DFT results

Calculations on Ca2GaSbO6 (P4/mmm) with optB88-vdW yield an average volume per atom of 12.1 Å^3/atom.
With GGA-PBE, we obtain for Ca$_{3}$SiS (Pm$\bar{3}$m) a K$_{0}$ of 41 GPa.
Calculations on LaZnPO (P4/nmm) (-0.5% biaxial strain in the (100) plane) with r²SCAN yield an electron effective mass m* of 0.26 m₀.
Measurements on Si3N4 (P31c) find a volume of 10.49 Å³/atom (diffraction). With GGA-PBE, we obtain for alpha-trisilicon tetranitride an average volume per atom of 10.8 Å^3/atom.
Calculations on GeSiO$_{4}$ (C2) with GGA-PBEsol (remark: doubtful) yield an orientationally averaged effective hole mass (harmonic average) of 4.593 m₀.
Calculations on YGe$_{2}$SbTe$_{5}$ (P3m1) (+2.4% [0001] uniaxial strain, lateral dimensions fixed) with HSE06@PBE yield a theoretical minimum direct band gap of 0.916 eV.
With r²SCAN, we obtain for PX-phase lead(II) titanate a theoretical bandgap of 2.75 eV.
Calculations on AlNi$_{6}$Co (P4/mmm) with GGA-PBE yield an enthalpy of formation of -0.20 eV atom⁻¹.
With PBE0, we obtain for Zr2TiGeO8 (Cm) (+3% biaxial strain in the (100) plane, other dimensions held) a theoretical bandgap of 5.32 eV.
Calculations on C54 titanium disilicide (Fddd) (+1.2% [100] uniaxial strain) with PET-OMAD-S (machine-learned potential) yield an E(ε) − E(0) of 1.752 meV atom⁻¹ and a tension-positive uniaxial stress of 3.352 GPa.
With GGA-PBEsol, we obtain for NiCoFeMn (Pmm2) (+1.6% [100] uniaxial strain) a D(E) averaged from about 0.4 eV below to about 0.4 eV above E$_{F}$ of 1.234 states/eV per atom, a maximum site-projected spin moment of 2.400 μ_B, an E(ε) − E(0) of 2.190 meV atom⁻¹ and a tension-positive uniaxial stress of 4.235 GPa.
As measured, Ag2PbO2 (C2/c) has a volume of 17.30 Å³/atom (diffraction). With vdW-DF-cx, we obtain for silver plumbite (Ag$_{2}$PbO$_{2}$) (C2/c) (remark: doubtful: it relaxed to a cell whose proportions differ from the given one's by over 8%) an average volume per atom of 16.9 Å^3/atom.
When TaAs (I41md) is measured, the highest zone-centre phonon is 260.9 cm⁻¹ (non-centrosymmetric body-centred tetragonal, single crystal, 300 K, polarized Raman scattering). With PET-MAD-S 1.6 (machine-learned potential), we obtain for tantalum monoarsenide (TaAs) (I4$_{1}$md) (remark: without LO-TO splitting) an ω$_{max}$(Γ) of 251 cm^-1.
With MACE-MPA-0 (machine-learned potential), we obtain for TaNbV2O10 (Pm) a K$_{0}$ of 113 GPa.
With GGA-PBEsol, we obtain for ScAl2GaO6 (R3) a Voigt–Reuss–Hill shear modulus of 103.9 GPa, a Young's modulus (Voigt–Reuss–Hill average) of 268.2 GPa, an elastic constant C$_{11}$ of 384.8 GPa, an elastic constant C$_{12}$ of 168.2 GPa and an elastic constant C$_{13}$ of 121.3 GPa.
Calculations on In$_{2}$SeS (P$\bar{3}$m1) (biaxially strained by +1% in the (0001) plane, cell otherwise fixed) with rVV10 yield a theoretical minimum direct band gap of 0.289 eV.
Calculations on zinc tin diphosphide (ZnSnP$_{2}$) (P$\bar{4}$m2) with r²SCAN+SOC yield a min. optical phonon freq. at Γ (imag. as negative) of 84.87 cm^-1.
Calculations on WMoCaSrO$_{8}$ (I$\bar{4}$) (under biaxial strain of +3% in the (001) plane) with GGA-PBEsol yield a theoretical minimum direct band gap of 3.748 eV.
With r²SCAN+rVV10, we obtain for Re2SeTe3 (P3m1) a D(E) averaged from about 0.2 eV below to about 0.2 eV above E$_{F}$ of 0.461 states/eV per atom, a spin polarization ratio near the Fermi energy of 65.00 % and a maximum site-projected spin moment of 1.026 μ_B.
When unstrained Co0.75Mn0.25 (alloy, Fm-3m) is measured, the saturation moment per atom is 0.5 μB (magnetisation). Calculations on Co$_{3}$Mn (R$\bar{3}$m) (under biaxial strain of -0.5% in the (0001) plane) with revPBE yield a magnetization M of 2.01 μ_B/atom.
With PET-MAD-S 1.6 (machine-learned potential), we obtain for Ga$_{3}$In$_{5}$ (Pmmm) an average volume per atom of 23.2 Å^3/atom.
With GGA-PBEsol, we obtain for TiSr$_{2}$N$_{2}$Br$_{2}$ (I4/mmm) (-1.6% [001] uniaxial strain) a theoretical bandgap of 0.15 eV.
Calculations on SnSSe (C2/m) (-2% uniaxial strain along [010]) with DFT-LDA yield an average volume per atom of 23.2 Å^3/atom.
Calculations on PtRuGeSi (P2$_{1}$) (under biaxial strain of -2.25% in the (010) plane) with GGA-PBE yield a lattice parameter along the a axis of 4.756 Å, a unit-cell parameter b of 4.984 Å, a cell parameter along the c axis of 4.782 Å, a crystallographic density D$_{x}$ of 11.63 g/cm³, a ⟨d$_{NN}$⟩ of 2.508 Å and a shortest center-to-vertex distance in the Pt coordination polyhedron of 2.494 Å.